HSE06 run on Tl₂BiIBr₄ (Pnma) finished: calculated energy gap = 2.43 eV
DD-RSH-CAM with spin-orbit coupling run on K2PbH2S3 (P1) finished: calculated energy gap = 3.29 eV
HSE06 run on Li₂Ca(SO₄)₂ (C2/c) finished: calculated energy gap = 7.94 eV
G0W0 with spin-orbit coupling run on CsGeAs₃O₆ (R3) finished: calculated energy gap = 5.50 eV
GW (G0W0@r2SCAN) run on CdSiP2 (Pca21), start: r²SCAN finished: calculated energy gap = 2.36 eV [experiment: CdSiP2 (chalcopyrite, I-42d): band gap 2.2 eV (298 K)]
HSE06 run on Li₂SnF₆ (P-31m) finished: calculated energy gap = 7.88 eV
HSE06 run on OsAsTe (P21/c) finished: calculated energy gap = 1.96 eV
r2SCAN run on AuBiAs₆P₈ (Pnma) finished: calculated energy gap = 1.28 eV
r2SCAN+rVV10 run on ZnC₄O₄ (I-4) finished: calculated energy gap = 2.73 eV
HSE06 run on Ga₂S₃ (R3m) finished: calculated energy gap = 2.59 eV [experiment: Ga2S3 (Cc): band gap 3.2 eV]
r2SCAN+rVV10 run on Cs2CuScI6 (Fm-3m) finished: calculated energy gap = 1.78 eV
HSE06 run on Cs₂RbYF₆ (Fm-3m) finished: calculated energy gap = 8.42 eV
BEEF-vdW run on ZrAl3-type Pd₃In finished: calculated energy gap = 0.00 eV
r2SCAN run on RbZn₄AsP₂ (R-3m) finished: calculated energy gap = 0.75 eV
HSE06 run on RbK₄Bi₂ (R-3m) finished: calculated energy gap = 0.12 eV
r2SCAN run on YNbC₂ (P-6m2) finished: calculated energy gap = 0.00 eV
HSE06 run on KSnBr₂F (Imm2) finished: calculated energy gap = 3.96 eV
HSE06 run on BIBO (BiB₃O₆) finished: calculated energy gap = 5.22 eV [experiment: band gap 4.55 eV (single crystal)]
HSE06 run on Li₃Cu₂In₅O₁₀ (R-3m) finished: calculated energy gap = 1.83 eV
HSE06 run on příbramite (CuSbSe₂) finished: calculated energy gap = 1.23 eV [experiment: band gap 1.09 eV (approximate value)]
r2SCAN run on LiGa₂Te₂Cl₃ (Imm2) finished: calculated energy gap = 2.39 eV
HSE06 run on ordered WSe₁.₅S₀.₅ (P-6m2) finished: calculated energy gap = 1.00 eV
HSE06 run on KInSnTe4 (Immm) finished: calculated energy gap = 0.00 eV
HSE06 run on TlZnGaSe₄ (I-4) finished: calculated energy gap = 1.40 eV